Computed values

When In5AlN4As2 (space group P3m1) is calculated with HSE06 (remark: doubtful: it includes the strain energy of another functional's geometry), the energy of formation is -0.02 eV/atom.
In experiments on Sr3As2 (phase not stated), the formation enthalpy is -147.3 kcal/mol (298 K). When strontium arsenide (space group Fdd2) is calculated with GGA-PBEsol, the energy of formation is -1.01 eV/atom.
We ran WC on ZrTiSi (space group I4/mmm) and found that its energy of formation is -0.83 eV/atom.
When TlInAl$_2$Po$_4$ (space group P4/mcc) is calculated with BEEF-vdW (remark: doubtful: it includes the strain energy of another functional's geometry), the energy of formation is -0.25 eV/atom.
When MnSTe (space group P-6m2) is calculated with rev-vdW-DF2 (remark: not the ground state; doubtful: it relaxed to a cell whose proportions differ from the given one's by over 8%), the energy of formation is -0.28 eV/atom.
When In$_4$AlP$_3$Sb$_2$ (space group I-4m2) is calculated with r²SCAN, the energy of formation is -0.29 eV/atom.
We ran SevenNet-l3i5 (machine-learned potential) on AuIn$_3$P$_2$Te$_2$ (space group P-4m2) and found that its energy of formation is -0.23 eV/atom.
When Pt$_2$PbGa$_2$ (space group P6$_3$/mmc) is calculated with MACE-MPA-0 (machine-learned potential), the energy of formation is -0.48 eV/atom.
We ran PET-OMAD-S (machine-learned potential) on Ta$_8$Ru (space group I4/mmm) and found that its energy of formation is -0.13 eV/atom.
We ran HSE06 on Ba$_2$Pd$_2$SeS$_3$ (space group C2) and found that its energy of formation is -1.43 eV/atom.
When NpSb (space group P4/mmm) is calculated with mBEEF, the energy of formation is -0.05 eV/atom.
When Nb$_2$CoRu$_3$ (space group Cmmm) is calculated with PET-OMat-S (machine-learned potential), the energy of formation is -0.15 eV/atom.
We ran LDA on FeNiCu$_2$ (space group I-4m2) and found that its energy of formation is 0.09 eV/atom.
We ran HSE06 on Ba$_2$Au$_5$Sb$_2$As (space group P-4m2) (remark: doubtful: it includes the strain energy of another functional's geometry) and found that its energy of formation is -0.51 eV/atom.
We ran optPBE-vdW on Zn2SbFe3O8 (space group R-3m) and found that its energy of formation is -1.45 eV/atom.
We ran MS0 on Hf$_5$Bi$_4$ (space group I4/m) (remark: doubtful: it includes the strain energy of another functional's geometry) and found that its energy of formation is -0.21 eV/atom.
We ran HSE06 on TlInZn$_2$Bi$_2$ (space group Cm) (remark: doubtful: it includes the strain energy of another functional's geometry) and found that its energy of formation is 0.12 eV/atom.
We ran HSE06 on Cs$_2$TeO$_2$F$_4$ (space group I4/mmm) and found that its energy of formation is -2.15 eV/atom.
We ran r²SCAN on Y$_2$Cu$_4$As$_5$ (space group I4/mmm) and found that its energy of formation is -0.67 eV/atom.
We ran r²SCAN on TiTeSe$_4$O$_{12}$ (space group P-1) and found that its energy of formation is -1.24 eV/atom.
Measurements on HfSiO4 (I41/amd) find a formation enthalpy of -2050 kJ/mol (powder, 298 K, drop solution calorimetry). We ran MS2 on hafnium silicate (space group P-4m2) (remark: doubtful: it includes the strain energy of another functional's geometry) and found that its energy of formation is -2.56 eV/atom.
We ran GGA-PBEsol on Ti$_3$MoNi$_4$ (space group R-3m) and found that its energy of formation is -0.27 eV/atom.
When Mo$_3$Co$_3$Ni$_2$ (space group Pmm2) is calculated with r²SCAN (remark: doubtful), the energy of formation is 0.16 eV/atom.
In experiments on Cu3Se2 (P-421m), the formation enthalpy is -98.9 kJ/mol, or -0.205 eV/atom (powder, 298.15 K, calorimetry). We ran r²SCAN on Cu3Se2 (space group R32) and found that its energy of formation is -0.15 eV/atom.